Computed values

r2SCAN+rVV10, at 300 K with vibrations gives epsilon-FeO(OH) (Pmn21) a r2SCAN volume at 300 K including vibrational effects of 8.25 Å^3/atom. Experimentally, FeO(OH) (Pmn21) has a volume of 8.19 Å³/atom (diffraction).
r2SCAN, at 300 K with vibrations predicts that KC4N3 (R-3c) has a r2SCAN volume at 300 K including vibrational effects of 17.58 Å^3/atom.
r2SCAN+rVV10, at 300 K with vibrations gives orthorhombic palladium disulfide (Pbca, No. 61) a r2SCAN volume at 300 K including vibrational effects of 19.11 Å^3/atom. As measured, it has a volume of 18.99 Å³/atom (diffraction).
r2SCAN, at 300 K with vibrations predicts that diboron trioxide (Cc, No. 9) has a r2SCAN volume at 300 K including vibrational effects of 12.11 Å^3/atom. When B2O3 (P3121) is measured, the volume is 9.05 Å³/atom (diffraction).
r2SCAN+rVV10, at 300 K with vibrations gives Cu2GaS2Br (I-4m2, No. 119) a r2SCAN volume at 300 K including vibrational effects of 19.77 Å^3/atom.
r2SCAN, at 300 K with vibrations predicts that LuScPtZn (P4/nmm, No. 129) has a r2SCAN volume at 300 K including vibrational effects of 19.26 Å^3/atom.
r2SCAN, at 300 K with vibrations predicts that yttrium selenide fluoride (P42/mmc, No. 131) has a r2SCAN volume at 300 K including vibrational effects of 23.84 Å^3/atom. As measured, YSeF (Pnma) has a volume of 21.28 Å³/atom (diffraction).